(0001) Ir$_9$HgSn$_8$Bi$_2$ surface in P$\bar{3}$m1
functional: r2SCAN meta-GGA
work function: 4.39 eV

(201) CuIrTe$_4$ surface in P2$_1$/c
functional: r2SCAN+rVV10
work function: 4.99 eV

(100) Ru$_3$Nb$_4$O$_{14}$ surface in P4$_2$/mnm
functional: r2SCAN meta-GGA
work function: 5.80 eV

(100) PtRh$_2$S$_4$ surface in C2/m
functional: r2SCAN+rVV10
work function: 5.38 eV

Pt2Zn in Pmma, (100) surface
functional: DFT (PBEsol)
work function: 5.04 eV

(100) B1 tantalum monocarbide surface
functional: r2SCAN meta-GGA
work function: 3.59 eV
expt.: TaC (Fm-3m): work function = 4.38 eV

ErGe2Rh3(121) surface in No. 74
functional: r2SCAN meta-GGA
work function: 4.44 eV

(0001) WTc$_3$ surface in P6$_3$/mmc
functional: r2SCAN meta-GGA
work function: 4.70 eV

(102) Mn$_2$Rh$_3$Bi surface in P4/nmm
functional: r2SCAN meta-GGA
work function: 4.03 eV

Ra2Hf6N9 in P21/c, (001) surface
functional: r2SCAN meta-GGA
work function: 2.66 eV

MgNiIn in F-43m, (110) surface, no spin
functional: r2SCAN meta-GGA
work function: 4.00 eV

(2$\bar{1}$$\bar{1}$2) AgTi$_3$S$_6$ surface in P$\bar{3}$1m
functional: r2SCAN meta-GGA
work function: 5.26 eV

(10$\bar{1}$4) Ho$_2$ScHfB$_8$ surface in P6/mmm
functional: DFT (PBEsol)
work function: 3.60 eV

(102) Ni$_2$CuSi surface in P4/mmm, treated as non-magnetic
functional: r2SCAN meta-GGA
work function: 4.98 eV

(001) HfGa surface in Cmcm
functional: r2SCAN meta-GGA
work function: 4.29 eV

(101) Nb$_2$CoOsSn$_2$ surface in I$\bar{4}$2d
functional: r2SCAN meta-GGA
work function: 4.26 eV

Co2OsAl3 in P-3m1, (11-20) surface
functional: r2SCAN meta-GGA
work function: 4.85 eV

(211) tetragonal pentavanadium trisilicide surface
functional: r2SCAN meta-GGA
work function: 4.50 eV

(331) L21 Ru$_2$VGe surface
functional: r2SCAN meta-GGA
work function: 4.30 eV

(001) SrRu$_2$Si$_2$ surface in I4/mmm
functional: r2SCAN meta-GGA
work function: 1.66 eV

(110) ScMgPt$_2$ surface in Fm$\bar{3}$m
functional: r2SCAN meta-GGA
work function: 4.00 eV

W2ReGa in P4/nmm, (001) surface
functional: r2SCAN meta-GGA
work function: 3.56 eV

(100) rock-salt erbium monoantimonide surface
functional: r2SCAN+rVV10
work function: 4.18 eV

Ta6WFe6 in R-3m, (01-12) surface
functional: r2SCAN meta-GGA
work function: 4.24 eV

AcTe3 in P21/m, (10-1) surface
functional: r2SCAN+rVV10
work function: 5.07 eV

(100) BaRhPdInSn surface in P4/nmm
functional: r2SCAN meta-GGA
work function: 3.47 eV

Li2CuGa4 in P4/mmm, (112) surface
functional: r2SCAN meta-GGA
work function: 3.81 eV

Zr2Ag2Al in P4/mbm, (201) surface
functional: r2SCAN meta-GGA
work function: 3.88 eV

NbRe2N2 in P63/mmc, (10-10) surface
functional: r2SCAN meta-GGA
work function: 5.14 eV

(210) CsCl-type IrAl surface
functional: r2SCAN meta-GGA
work function: 4.59 eV

(01$\bar{1}$1) Au$_2$AlO$_2$ surface in P$\bar{3}$m1
functional: r2SCAN meta-GGA
work function: 5.72 eV

(110) HfTaSi surface in Pnma
functional: r2SCAN meta-GGA
work function: 3.98 eV